DFT results

| formula | symmetry | case | method | remark | result | experiment |
|---|---|---|---|---|---|---|
| Ce2Pd2Cd | - | (100) film, about 12 Å thick, with La for the outermost Ce | BEEF-vdW | doubtful | E_vac − E_F 3.0 eV | - |
| AgCu4Zn8 | C2/m, no. 12 | - | HSE06 | - | electronic DOS in a window of about ±0.4 eV centered on the Fermi energy 0.170 states/eV per atom | - |
| K2NaTiOF5 | I4mm, no. 107 | (100) surface, 11.7 Å film | HSE06 | - | γ_surf 0.4 J m⁻² | - |
| α-PbO2-type SnO2 | Pbcn, no. 60 | - | GW (G₀W₀@r²SCAN) | - | calculated band gap 3.3 eV | SnO2 (Pbcn): band gap = 3.74 eV (film, optical transmission) |
| InSb3Se6 | P21/m | (010) surface, 8.2 Å film | HSEsol | - | IP 5.6 eV | - |
| La3NOS2 | C2/m, no. 12 | substitutional bromine impurity at the sulfur site (6-fold site), 1 in 8 | r²SCAN+SOC | - | calculated widest DOS gap near the Fermi level E_F 2.199 eV; calculated energy separation between the highest filled and lowest empty states 0.000 eV | - |
| Au2Ag12In5 | - | (100) film, about 13 Å thick (on the ordered crystal's own axes), with Al for the outermost In | GGA-PBEsol | - | calculated band gap 0.0 eV | - |
| Au6CuIn2 | P4_2/mnm, no. 136 | (001) surface, 6.0 Å film | optB88-vdW | - | calculated band gap 0.0 eV | - |